PBEsol+D3 predicts that ordered Cd0.25Zn0.75O [Cm, monoclinic] (+1.2% biaxial strain in the (001) plane) has a theoretical minimum direct energy gap of 0.421 eV. Measurements on Cd0.25Zn0.75O (alloy, P63mc) find a band gap of 2.46 eV (film, near-band-edge luminescence).

HSE06 hybrid DFT predicts that CuAlCl4 [P2/m, monoclinic] (-2.4% uniaxial strain along [100]) has a theoretical band gap Eg of 3.58 eV. When unstrained CuAlCl4 (P-42c) is measured, the optical gap is 4.39 eV (powder, diffuse reflectance).

DFT (PBEsol) predicts that Li2PdH4 [I4/mmm, tetragonal] has a hole eff. mass (directional harmonic avg.) of 1.100 mₑ, a Voigt–Reuss–Hill shear modulus of 13.71 GPa, a modulus of elasticity (Hill average) of 36.12 GPa, an elastic constant C11 of 92.34 GPa and an elastic constant C12 of 5.88 GPa.

DFT (PBEsol) predicts that TaTi3Si4 [Pmmm, orthorhombic] has an electronic DOS in a window of about ±0.2 eV centered on the Fermi energy of 0.599 states/eV per atom.